compound, space group, system, method, remark, result, observed
Li2CoCl4, Cmmm, -, GGA-PBEsol, -, longest Co bond length in the first coordination shell 2.409 angstrom, -
SiO2, C2/c, -, MACE-MPA-0 (machine-learned potential), -, cell volume per atom 15.8 Å3/atom, volume 17.22 Å³/atom (diffraction)
cubic perovskite SrFeO3, Pm-3m, no spin, r²SCAN, doubtful, electronic density of states near the Fermi level (within about 0.4 eV) 1.149 states/eV per atom, -
InB3P4, Amm2, -, MACE-MPA-0 (machine-learned potential), doubtful: it includes the strain energy of another functional's geometry, heat of formation 0.46 eV/atom, -
EuTiO3, Pm-3m, at 3 GPa, GGA-PBEsol, -, maximum spin magnetic moment on a single atom 6.490 μ_B, -
Hf3ZrCN3, R3m, -, GGA-PBE, -, calculated band gap 0.00 eV, -
CsCu3S2, P-3m1, -, MS2, -, cell volume per atom 27.2 Å3/atom, -
Li2Mn3NbO8, C2/m, -, GGA-PBE, -, heat of formation -2.03 eV/atom, -
PbSi3O8, Cmmm, -, HSE, -, calculated band gap 3.24 eV, -
ZnIn2Se4, Ama2, -, GGA-PBEsol, -, cell volume per atom 26.4 Å3/atom, ZnIn2Se4 (I-4): volume 26.60 Å³/atom (diffraction)
wurtzite AlP, P63mc, -, GFN1-xTB (tight binding), -, cell volume per atom 21.5 Å3/atom, -
In6PAs5, Cm, -1.5% biaxial strain in the (100) plane, r²SCAN, -, a 18.96 angstrom; lattice constant b 4.234 angstrom; lattice constant c 8.470 angstrom; theoretical density 5.483 g/cm3; average distance from each atom to its closest neighbor 2.605 angstrom; shortest As nearest-neighbour distance 2.620 angstrom, -
ZrTi2V2N5, Immm, +1% biaxial strain in the (001) plane, GGA-PBE, -, a 3.061 angstrom; lattice constant b 4.348 angstrom; lattice constant c 14.95 angstrom; theoretical density 5.989 g/cm3; average distance from each atom to its closest neighbor 2.102 angstrom; shortest Ti nearest-neighbour distance 2.079 angstrom, -
SbTe3, R3m, at 2 GPa, GGA-PBEsol, -, a 4.021 angstrom; lattice constant c 24.68 angstrom; theoretical density 7.272 g/cm3; average distance from each atom to its closest neighbor 3.057 angstrom; shortest Sb nearest-neighbour distance 3.006 angstrom; longest Sb bond length in the first coordination shell 3.059 angstrom, -
Ge3Si3N8, Pm, -, GGA-PBEsol, -, cell volume per atom 11.5 Å3/atom, -
alpha-BeBr2, -, -3.6% uniaxial strain along [001], LDA, -, strain energy per atom 5.454 meV/atom; tension-positive uniaxial stress -1.858 GPa, -
CoNi3Si8, Pmmm, +1.5% biaxial strain in the (001) plane, r²SCAN, -, a 3.847 angstrom; lattice constant b 5.394 angstrom; lattice constant c 7.513 angstrom; theoretical density 4.896 g/cm3; average distance from each atom to its closest neighbor 2.310 angstrom; shortest Ni nearest-neighbour distance 2.313 angstrom, -
cubic KCdF3, -, -, r²SCAN, -, a 4.386 angstrom; theoretical density 4.104 g/cm3; average distance from each atom to its closest neighbor 2.374 angstrom, -
TiZrS4, P-3m1, +1.2% biaxial strain in the (0001) plane, r2SCAN+D3(BJ), -, calculated smallest direct gap 0.527 eV, -
α-Bi2Se3, -, -, GFN1-xTB (tight binding), -, cell volume per atom 25.7 Å3/atom, volume 28.38 Å³/atom (diffraction)
bcc Fe, Im-3m, +1.5% biaxial strain in the (111) plane, PET-OMat-S (machine-learned potential), -, strain energy per atom 4.583 meV/atom; mean biaxial stress (tension positive) 4.202 GPa, -
HfTiCSi, R3m, +1.5% biaxial strain in the (0001) plane, CHGNet 0.3.0 (machine-learned potential), -, strain energy per atom 3.857 meV/atom; mean biaxial stress (tension positive) 2.824 GPa, -
GaP, -, -, r²SCAN, -, bulk modulus B_0 90 GPa, "bulk modulus 87.4 GPa (zincblende, EXAFS)"
GdLa3AsP7, Cc, -, PBE+U, -, net magnetization 0.58 Bohr magnetons per atom, -
WMo3Si8, C2/m, +0.8% biaxial strain in the (001) plane, SevenNet-l3i5 (machine-learned potential), -, cell volume per atom 13.7 Å3/atom, -
AgPb2, P6/mmm, -, GGA-PBE, -, calculated band gap 0.00 eV, -
Ba2BiNbO6, P4/mmm, -, GGA-PBE, -, heat of formation -2.33 eV/atom, -
TaSn3Se5Te3, Pm, -, PBE+D3(BJ), -, heat of formation -0.20 eV/atom, -
SrEuSn3, Pnna, -, PBE+U, -, net magnetization 1.45 Bohr magnetons per atom, -
CdHgS2, Cm, -0.5% uniaxial strain along [100], GLLB-SC, -, orientationally averaged effective hole mass (harmonic average) 0.273 mₑ, -
YSc2In2N5, R-3m, -, RPBE, -, orientationally averaged effective hole mass (harmonic average) 0.429 mₑ, -
ilmenite-type MgSnO3, R-3, -1.5% biaxial strain in the (0001) plane, GGA-PBEsol, -, cell volume per atom 11.1 Å3/atom, -